We ran LDA on Li2O6SbTa [R3, No. 146] (+1% (0001) biaxial strain, out-of-plane dimension fixed) and found that its strain energy is 1.634 meV atom⁻¹ and its mean in-plane stress σ∥ (positive = tensile) is 3.104 GPa.

When ReW3 [Immm, No. 71] is calculated with WC, the density of states within about 0.2 eV of the Fermi energy is 0.651 states/eV per atom and the mean Fermi velocity ⟨vF⟩ is 6.160 10⁵ m/s.

When CuSe [P63mc, No. 186] is calculated with LDA (remark: doubtful: it includes the strain energy of another functional's geometry), the ΔE (vs. P63/mmc phase) is 0.33 meV atom⁻¹.

We ran PBE+D3 on CuO6Sn2Zn [R3, No. 146] (at p = 16 GPa) and found that its calculated bandgap is 0.00 eV.

When AsCoRh [Pnma, No. 62] is calculated with PBE, the calculated bandgap is 0.00 eV.

When LaOBiSe2 [P4/nmm] (on the lattice of LaOBiS2) is calculated with HSE03, the calculated bandgap is 0.64 eV.

We ran PBE on C8Si7Sn [R3m, No. 160] (uniaxial strain ε = +2% along [11-20]) and found that its unit-cell edge length a is 3.162 Å, its c-axis lattice parameter is 62.12 Å, its crystallographic density Dx is 3.766 g cm⁻³, its mean NN distance is 1.905 Å, its minimum first-shell coordination distance d_min of Sn is 2.063 Å and its longest Sn bond length in the first coordination shell is 2.214 Å.

When Au2Ni3Sn2 [Cm, No. 8] (uniaxial strain ε = -2.4% along [010]) is calculated with r2SCAN, the calculated bandgap is 0.00 eV.

When Ge8Si7Sn [Cm, No. 8] is calculated with r2SCAN, the average electron effective mass is 0.29 m0.

When cuprite (Cu2O) is calculated with LAK, the V/N is 13.6 Å^3/atom. Measurements on Cu2O (Pn-3m) find a volume of 12.97 Å³/atom (diffraction).

When Na4IrO4 [I4/m] is calculated with PBE, the V/N is 14.0 Å^3/atom.

We ran PBE on Ag2NbO6Ta [C2, No. 5] and found that its E_form is -1.96 eV atom⁻¹.

When GeInSr [Pnma, No. 62] is calculated with MACE-MPA-0 (machine-learned potential), the E_form is -0.45 eV atom⁻¹.

When rock-salt CSi [Fm-3m, No. 225] ((001) biaxial strain, ε = +1%) is calculated with PET-MAD-S 1.6 (machine-learned potential), the strain energy is 2.479 meV atom⁻¹ and the mean in-plane stress σ∥ (positive = tensile) is 4.667 GPa.

We ran r2SCAN on ReTe2 [P-3m1, No. 164] (remark: doubtful: it includes the strain energy of another functional's geometry) and found that its energy difference ΔE with respect to the trigonal prismatic 2H phase is 79.44 meV atom⁻¹.

We ran LDA on In2SeTe [P-6m2, No. 187] ((0001) biaxial strain, ε = +4.5%) and found that its calculated bandgap is 0.00 eV.

When CdMnTe2 [Cm, No. 8] (+1.5% (001) biaxial strain, out-of-plane dimension fixed) is calculated with PBEsol0, the magnetic moment is 0.00 μ_B/atom.

We ran PBEsol on AlAs3In5P3 [P3m1, No. 156] and found that its calculated Eg^dir is 0.300 eV.

When C6CdCs2FeN6 [Fm-3m, No. 225] (+2.4% (001) biaxial strain, out-of-plane dimension fixed) is calculated with PBE, the calculated Eg^dir is 3.708 eV.

We ran PBEsol on TiPbCSn [P3m1] (at 1 GPa) and found that its ΔV/V is -1.321 %.

When Mg3CdZn2O6 [Cm] (-3% uniaxial strain along [010]) is calculated with PBEsol, the longest Zn bond length in the first coordination shell is 1.996 Å and the mean lateral strain ε_lat is 1.046 %.

When Pb2SnSr [P4/mmm, No. 123] (at p = 1.5 GPa) is calculated with PBE, the V/N is 30.0 Å^3/atom.

We ran LAK on a two-dimensional crystal of BrCuTe2 and found that its IP is 5.16 eV.

When Cr3GeMnO7 [P63, No. 173] is calculated with r2SCAN, the magnetic moment is 0.00 μ_B/atom.